First-principles data

crystal; symmetry; functional; remark; result; expt.
Cu₃AuI₄; P-43m; r²SCAN+D4; -; heat of formation -0.09 eV/atom; -
cubic potassium tetrahydroborate; F-43m; r2SCAN meta-GGA; -; atomic volume 12.1 Å³/atom; KBH4 (P42/nmc): volume = 12.01 Å³/atom (diffraction)
Li3YBi2Se2S4; C2/m; G0W0 with spin-orbit coupling; -; computed band gap 2.10 eV; -
GaAl; I4/mmm; r2SCAN meta-GGA; -; atomic volume 17.1 Å³/atom; -
AgTaS₂; P-6m2; anisotropic Eliashberg theory in PBEsol; -; superconducting critical temperature Tc (anisotropic Migdal–Eliashberg) 1.7 K; -
BeAl₂Te₄; I-4; G0W0@r²SCAN (with r²SCAN's spin-orbit coupling added); -; "computed smallest direct gap from G0W0 with spin-orbit coupling 2.73 eV; computed difference between the direct and fundamental band gaps (G0W0+SOC) 0.00 eV"; -
Ba₂Bi₂O₂S₃; C2/m; r2SCAN meta-GGA; -; computed Eg^dir 2.01 eV; -
ScNi₄In; F-43m; r2SCAN meta-GGA; -; magnetization M 0.00 μB/atom; -
PrPtSb; F-43m; r2SCAN meta-GGA; 4f levels left out; computed band gap 0.47 eV; -
Lu7HfCu8Si8; P-3m1; r2SCAN meta-GGA; -; "theoretical density 8.67 g/cc; E_compound − E_competing phases 18 meV atom⁻¹; energy of cohesion 5.04 eV/atom; DOS at EF 0.50 per eV per atom"; -
CsMgSb; P4/nmm; r²SCAN+rVV10; -; atomic volume 35.7 Å³/atom; -
Li2MgS2; P-3m1; r2SCAN meta-GGA; -; atomic volume 16.1 Å³/atom; -
InGeTe; P-3m1; r²SCAN+rVV10; -; "theoretical density 5.62 g/cc; E_compound − E_competing phases 37 meV atom⁻¹; energy of cohesion 3.33 eV/atom; DOS at EF 0.01 per eV per atom"; -
SnAs₂O₆; P-31m; HSE06 hybrid DFT; -; computed band gap 3.04 eV; -
BaI₄; Cm; r2SCAN meta-GGA; -; computed Eg^dir 2.05 eV; -
CsV₃O₆(SeO₃)(TeO₃); P6₃; GGA-PBEsol; -; "e33,max 0.64 C/m²; maximum longitudinal piezoelectric strain coefficient 8.4 pC/N; maximum longitudinal piezoelectric voltage coefficient 72.8 mV m/N; largest shear piezoelectric strain constant 11.9 pC/N; hydrostatic piezoelectric coefficient dh 15.1 pC/N; maximum electromechanical coupling coefficient k_t² 6.0 %"; -